Ga2TeS in R-3m | r²SCAN | calculated band gap: 0.00 eV
BaCd2CSe in P3m1 | PET-MAD-S 1.6+D3(BJ) (machine-learned potential) (remark: without LO-TO splitting) | highest zone-center phonon frequency: 438 cm⁻¹
RuNiSi2 in P4/mmm, under 3 GPa | PBE | density of states within about 0.2 eV of the Fermi level: 0.356 states/eV per atom | mean Fermi velocity: 4.669 10⁵ m/s
WMo2N3 in P-3m1 | r²SCAN | volume: 10.0 Å³ per atom
Sc3GaAl2N6 in Cm | r²SCAN | mean electron effective mass: 1.09 electron masses
CoNi2Si6 in Immm, -1.6% equibiaxial strain in (001) | LDA | longest distance from Ni to its first shell of neighbours: 2.313 Å | strain normal to the (001) plane: 1.264 %
IrCu2Al in Cmmm | LDA | density of states within about 0.2 eV of the Fermi level: 0.569 states/eV per atom | mean Fermi velocity: 4.125 10⁵ m/s
K2CuBiF6 in P4/mmm | PET-MAD-S 1.6 (machine-learned potential) | lowest optical phonon at the zone centre (negative if imaginary): -76.27 cm⁻¹
WTiO4 in Cmmm, +2% biaxial strain in the (010) plane | PBE | volume: 11.4 Å³ per atom
AgGaSeTe in P3m1, uniaxially strained by -0.8% along [0001] | PBE+D3 | density of states within about 0.2 eV of the Fermi level: 0.358 states/eV per atom | mean Fermi velocity: 6.332 10⁵ m/s
PbGeSTe in Pmm2 | PET-OMAD-S (machine-learned potential) | lowest optical phonon at the zone centre (negative if imaginary): -164.6 cm⁻¹
GaB3N3P in Pmm2 | PBE+D3(BJ) (remark: doubtful) | mean electron effective mass: 0.61 electron masses
Sc3InN4 in Pmmm | PBE (remark: doubtful) | static dielectric constant: 58.0
HT-clinoenstatite magnesium metasilicate, [100] axis strained by +1%, remaining dimensions unchanged | PBE | energy relative to the unstrained cell: 0.483 meV/atom | uniaxial stress, positive in tension: 1.799 GPa
Lu4PO4Cl in C2/m | AM05 | calculated band gap: 0.54 eV
PtNiGe in Pm, uniaxially strained by -1% along [001] | PBEsol | density of states within about 0.2 eV of the Fermi level: 0.274 states/eV per atom | energy relative to the unstrained cell: 0.517 meV/atom | uniaxial stress, positive in tension: -0.899 GPa
ScAlN2 in P4/mmm, +2% biaxial strain parallel to (001), zero out-of-plane strain | r2SCAN0 | calculated band gap: 2.97 eV
Cr8AgO13 in R-3 | PBE+U | formation energy: -2.06 eV per atom
Al3B5As8 in Cm, +2% equibiaxial strain in (010) | r2SCAN+D4 | calculated band gap: 0.00 eV
NaCl-type yttrium monosulphide | r2SCAN+rVV10 | volume: 20.9 Å³ per atom [lab value: volume = 20.65 Å³/atom (diffraction)]
Ni4GeSi in Pmn2_1, uniaxially strained by +2% along [010] | PBEsol | calculated band gap: 0.00 eV
Li3In in Fm-3m, with the lattice vectors of Li3Cd | LDA | elastic constant C44: 36.67 GPa | Poisson's ratio (Hill average): 0.251
AgCu2Sn in P-6m2, +1.6% equibiaxial strain in (0001) | r²SCAN | volume: 18.1 Å³ per atom
LaRhGe3 in I4mm, -1.5% equibiaxial strain in (110) | optB88-vdW | volume: 20.6 Å³ per atom
diniobium pentoxide in Pmmn | AM05 | volume: 14.0 Å³ per atom [lab value: Nb2O5 (C2/c): volume = 11.91 Å³/atom (diffraction)]
Ni8GeSi7 in Pm, +1% biaxial strain in the (100) plane | PBEsol | lattice constant a: 5.512 Å | lattice constant b: 3.362 Å | lattice constant c: 10.45 Å | density: 6.334 g/cm³ | mean distance to the nearest neighbour: 2.281 Å | shortest distance from Ge to its first shell of neighbours: 2.332 Å
CsRbAl2Cl6 in F-43m | PET-OMat-S (machine-learned potential) | longitudinal speed of sound in a polycrystal: 3.437 km/s | transverse speed of sound in a polycrystal: 1.773 km/s | elastic Debye temperature: 191.7 K
NaLaMn2O6 in P4/mmm, ISPIN = 1 | PBE | calculated band gap: 0.00 eV
TaNb5P6 in Imm2, -1.2% equibiaxial strain in (010) | r²SCAN | calculated band gap: 0.00 eV
Sn2Ge2SeSTe2 in Pm, +1.5% equibiaxial strain in (001) | rev-vdW-DF2 | lattice constant a: 4.864 Å | lattice constant b: 4.150 Å
AgBiO2 in R-3m | PBE | hole mass (harmonic mean over directions): 1.557 m_e
Pb2HgSe3 in Immm | LDA | calculated band gap: 0.00 eV